DFT results

When Co2Ni2Cu [R3m] (+0.75% biaxial strain in the (0001) plane) is calculated with LDA (remark: doubtful), the mean in-plane stress, positive in tension is 3.752 GPa. We ran PET-OMat-S (machine-learned potential) on InAl2N3 [Cmc21] (-1.5% uniaxial strain along [001]) and found that its volume is 12.1 Å³ per atom. When Nb2CoAlS2 [Pm, No. 6] (-0.5% [100] uniaxial strain) is calculated with PBE, the density of states within about 0.2 eV of the Fermi level is 0.382 states/eV per atom, the energy relative to the unstrained cell is 0.299 meV/atom and the uniaxial stress, positive in tension is -1.183 GPa. When BaVSe3 [P63/mmc, No. 194] (ferromagnetic) is calculated with PBEsol, the volume is 23.9 Å³ per atom. In experiments on BaVSe3 (P63/mmc), the volume is 24.87 Å³/atom (diffraction). We ran PBEsol on Mn3Fe5 [Cmm2, No. 35] (at p = 6 GPa) and found that its longest distance from Fe to its first shell of neighbours is 2.411 Å and its change in volume is -2.421 %. When an ultrathin sheet of WTaS2Se2 is calculated with PBE, the work function is 5.57 eV. We ran r2SCAN+D4+SOC on AgThCuS3 [Cmcm, No. 63] (remark: doubtful) and found that its electron effective mass is 1.39 electron masses. When HfTiS4 [P3m1, No. 156] is calculated with rev-vdW-DF2, the hole mass (harmonic mean over directions) is 0.294 m_e. We ran LDA on wurtzite CdS [P63mc] and found that its electron effective mass is 0.11 electron masses. When it is measured, the electron mass is 0.21 m_e (wurtzite, 300 K). We ran PBEsol on InGa2Al3N6 [Cm, No. 8] and found that its volume is 11.5 Å³ per atom. We ran PBEsol on FeMoPBi [P3m1] (+3.38% shear strain between [0001] and [1-100]) and found that its mean distance to the nearest neighbour is 2.391 Å, its shortest distance from Mo to its first shell of neighbours is 2.424 Å and its longest distance from Mo to its first shell of neighbours is 2.972 Å. We ran rigid-ion Morse (force field) on cubic BaTiO3 [Pm-3m] (-2% biaxial strain in the (001) plane) and found that its lowest optical phonon at the zone centre (negative if imaginary) is 195.1 cm⁻¹. We ran rev-vdW-DF2 on La3FeAl2O9 [Cmmm] and found that its computed band gap is 0.00 eV. We ran r2SCAN on Cd3MgZn2O6 [P31m, No. 157] (+0.5% [11-20] uniaxial strain) and found that its volume is 14.0 Å³ per atom. We ran PBEsol on ZrMoMn2Ru4 [R-3m, No. 166] (under biaxial strain of +1.5% in the (0001) plane) and found that its strain normal to the (0001) plane is -1.099 %. When MgBeO2 [P3m1, No. 156] (+1.5% [1-100] uniaxial strain) is calculated with r2SCAN, the computed band gap is 5.24 eV.